Calculated properties

Compound; Space group; System; Functional; Remark; Result; measured
α-quartz germanium oxide; -; -; DFT-PBEsol; -; formation enthalpy -1.70 eV atom⁻¹; formation enthalpy -132.6 kcal/mol (hexagonal)
NaNbO2; P3m1; -; MACE-MPA-0 (machine-learned potential); doubtful: it relaxed to a cell whose proportions differ from the given one's by over 8%; single-crystal elastic constant C44 25.26 GPa; -
Al3NPAs; P3m1, no. 156; +0.75% uniaxial strain along [0001]; PBE+D3; -; V/N 17.8 Å^3/atom; -
Ba3ZrTi2O9; Pmm2, no. 25; +3.6% biaxial strain in the (001) plane; DFT-r2SCAN; -; "longest center-to-vertex distance in the Zr coordination polyhedron 2.225 angstrom; ε_zz (z normal to the (001) plane) -2.693 %"; -
trigonal tellurium; -; -; DFT (LDA); -; "VRH shear modulus G 27.14 GPa; E_VRH 67.50 GPa; single-crystal elastic constant C11 65.89 GPa; single-crystal elastic constant C12 16.74 GPa; single-crystal elastic constant C13 39.34 GPa; single-crystal elastic constant C33 95.28 GPa"; shear modulus 16 GPa (trigonal), Young's modulus 41.2 GPa (A8), C11 32.57 GPa (trigonal, single crystal, 298 K), C12 9 GPa (single crystal, 293 K, ultrasonic), C13 24.9 GPa (single crystal), C33 72.2 GPa (trigonal, single crystal)
ordered In0.5Al1.5O3; Cm, no. 8; +0.5% biaxial strain in the (001) plane; PBE+D3(BJ); -; conduction-band effective mass 0.34 mₑ; -
β-disodium disulfide; -; +1% biaxial strain in the (0001) plane, other dimensions held; GW (G0W0 from PBE); -; theoretical smallest direct gap 2.990 eV; -
Sr2CuO2Br2; I4/mmm, no. 139; -; PBE+D3(BJ); -; V/N 19.5 Å^3/atom; volume 19.50 Å³/atom (diffraction)
germanium; -; -; DFT-HSE06; -; theoretical smallest direct gap 0.178 eV; -
h-magnesium monoxide; P6_3/mmc, no. 194; started as P63/mmc; GW (G0W0 from PBE); -; theoretical smallest direct gap 5.840 eV; MgO (magnesia, Fm-3m): band gap 7.8 eV
cupric selenide; P4/nmm, no. 129; -; TPSS; -; theoretical band gap 0.00 eV; -
Cs3AuTe; P6_3/mmc, no. 194; at 1 GPa; DFT-PBEsol; -; theoretical smallest direct gap 1.818 eV; -
SnSSe; -; nanosheet; DFT-PBE; -; ionisation energy 6.20 eV; -
Ni3Sn3Sb; Cm, no. 8; +1% biaxial strain in the (100) plane; vdW-DF-C09; -; V/N 18.1 Å^3/atom; -
SnCdZn2O4; P1, no. 1; -; DFT-PBE; -; formation enthalpy -1.17 eV atom⁻¹; -
Tl5Cl9; R-3c, no. 167; at 6 GPa; DFT (LDA); -; theoretical smallest direct gap 1.450 eV; -
TiTaSiGe; Pmmm, no. 47; -1% biaxial strain in the (001) plane; DFT-PBE; -; V/N 15.8 Å^3/atom; -
Mg2Cd2SeTe3; Fmm2, no. 42; +0.8% biaxial strain in the (001) plane; DFT-PBEsol; without LO-TO splitting; maximum zone-center phonon frequency (no LO-TO splitting) 268 cm-1; -
NbCo; Pm-3m, no. 221; -; PET-OMat-S (machine-learned potential); -; V/N 14.8 Å^3/atom; -
Ga2B3N3P2; Cm, no. 8; -; GLLB-SC; -; conduction-band effective mass 0.44 mₑ; -
rhombohedral molybdenum(IV) sulfide; -; -; vdW-DF-cx; doubtful: the differences between the cells may be largely numerical noise or rounding; hole effective mass m_h* harmonically averaged over directions 0.693 mₑ; MoS2 (2H, P63/mmc): hole mass 0.8 m_e (in the basal plane, 20 K, ARPES)
CsRbPb2Cl6; P4/mmm, no. 123; -; MACE-MPA-0+D3(BJ) (machine-learned potential); -; K_0 23 GPa; -
In4NPAs2; R3m; -; PET-MAD-S 1.6 (machine-learned potential); -; formation enthalpy -0.15 eV atom⁻¹; -
TiNbSiGe; Pmm2, no. 25; +2% biaxial strain in the (001) plane; DFT-r2SCAN; -; "longest center-to-vertex distance in the Nb coordination polyhedron 3.151 angstrom; ε_zz (z normal to the (001) plane) -1.795 %"; -
Co3Ni3Sb2; P4mm, no. 99; -; DFT-PBEsol; -; V/N 12.3 Å^3/atom; -
L12 NbCo3; Pm-3m; -2% biaxial strain in the (001) plane; DFT-PBEsol; -; "average DOS within approximately ±0.2 eV of the Fermi level 0.936 states/eV per atom; average band velocity magnitude at E_F 2.742 10⁵ m/s; energy relative to the unstrained structure 12.46 meV/atom; mean in-plane stress (negative in compression) -8.963 GPa"; -
wurtzite AlN; P63mc; -2.4% biaxial strain in the (10-10) plane; DFT-PBEsol; -; static k value 8.5; unstrained AlN (P63mc): static permittivity 8.9
Mg3ZnGe2O8; R-3m, no. 166; -; PBEsol+D3(BJ); -; conduction-band effective mass 0.29 mₑ; -
potassium metaniobate; Pm-3m, no. 221; +1.5% shear strain between [001] and [110]; GW (G0W0 from PBE); -; theoretical smallest direct gap 3.145 eV; -
Be15Cr6Pd8; I-42m, no. 121; -; DFT-PBE; -; largest local magnetic moment (spin contribution) 2.830 Bohr magnetons; -
Pb2SiGe3; Cm; -; DFT-PBEsol; -; "unit cell dimension a 14.18 angstrom; unit-cell edge length b 4.268 angstrom; c lattice constant 6.079 angstrom; mass density 6.596 g cm⁻³; average nearest-neighbor distance ⟨d_NN⟩ 2.525 angstrom; ∠(a, c) of the conventional cell 115.3 degrees"; -
ordered Si0.5Sn0.5; P6_3mc, no. 186; -; SCAN; -; theoretical band gap 0.58 eV; -